First-principles data

[PBEsol] PbAgCa2 [Amm2, No. 38]: density of states within about 0.2 eV of the Fermi level = 0.466 states/eV per atom, mean Fermi velocity = 4.371 10⁵ m/s
[PBE] Mg2LaB [P6222, No. 180]: density = 3.767 g/cm³, mean distance to the nearest neighbour = 2.550 Å, lattice constant a = 6.071 Å, lattice constant c = 8.217 Å, mean distance from the Mg site to its 2 nearest neighbours = 2.299 Å
[PBE] BiInCa4 [P4mm, No. 99] (remark: without LO-TO splitting): highest zone-center phonon = 207 cm-1
[HSE06@PBE] corundum-type In2O3: calculated smallest direct gap = 2.711 eV [measured: In2O3 (cubic, Ia-3): band gap = 2.8 eV (direct)]
[HSE06@PBE] In2Te3 [Cc, No. 9]: calculated smallest direct gap = 1.140 eV [measured: In2Te3 (F-43m): smallest direct gap = 1.14 eV (298 K)]
[PBE+D3(BJ)] GaIn2Sb3 [P3m1, No. 156]: volume = 32.8 Å³/atom
[WC] Ni5Fe [P-3m1, No. 164]: magnetic moment = 0.97 μB/atom
[PBE] BaCdOSe [Pm], on the lattice of BaHgOSe: mean distance to the nearest neighbour = 2.447 Å
[HSE03] Sn2ZnO3, sheet, +4% biaxial strain in its plane: electron affinity = 2.61 eV
[r²SCAN] Al2Zr4CN [P-31m, No. 162] (remark: doubtful: it includes the strain energy of another functional's geometry): energy relative to the P-3m1 order = -19.51 meV/atom
[PBEsol+U] VTaO5 [I4mm, No. 107]: volume = 17.0 Å³/atom [measured: VTaO5 (Pnma): volume = 16.19 Å³/atom (diffraction)]
[PBE+D3(BJ)] SnO2 [P3121, No. 152]: calculated smallest direct gap = 1.833 eV [measured: SnO2 (rutile, P42/mnm): band gap = 3.5 eV]
[revPBE] CuSrOS [Pmmm, No. 47]: formation energy = -1.18 eV/atom
[PBEsol] VHf2Se6, isolated sheet: magnetic moment = 0.13 μB/atom
[PBEsol] ZnNi3Ru2 [P4/mmm, No. 123], on the lattice of Fe2Ni3Zn (remark: doubtful): density of states within about 0.4 eV of the Fermi level = 1.011 states/eV per atom
[MACE-MPA-0 (machine-learned potential)] TiNi2Al3 [P-3m1]: volume = 13.7 Å³/atom
[PBE] YIn3Al2N6 [Cm], on the lattice of YSc3Al2N6: mean distance to the nearest neighbour = 2.044 Å, mean distance from the In site to its 6 nearest neighbours = 2.287 Å
[LAK] NaSbTe2 [P3m1, No. 156]: electron effective mass = 0.15 m_e
[rSCAN] Ge2C [P3m1, No. 156]: density of states within about 0.2 eV of the Fermi level = 0.139 states/eV per atom
[optB86b-vdW] PdCo2Mn [P4mm, No. 99]: density of states within about 0.2 eV of the Fermi level = 0.771 states/eV per atom, mean Fermi velocity = 2.945 10⁵ m/s, spin polarisation near the Fermi level = -50.31 %, largest spin moment on one atom = 3.463 μB
[PBE] FeRuCS, isolated sheet: calculated band gap = 0.00 eV
[TPSS] NbTiO4 [I-4m2, No. 119], +0.8% uniaxial strain along [110]: magnetic moment = 0.11 μB/atom
[PBEsol] MgFBr [P63/mmc], +1.2% uniaxial strain along [1-100]: hole mass (harmonic mean over directions) = 1.558 m_e, energy relative to the unstrained cell = 0.028 meV/atom, uniaxial stress, positive in tension = 0.047 GPa
[PBE+U] Fe4GdB [P6/mmm, No. 191]: volume = 13.2 Å³/atom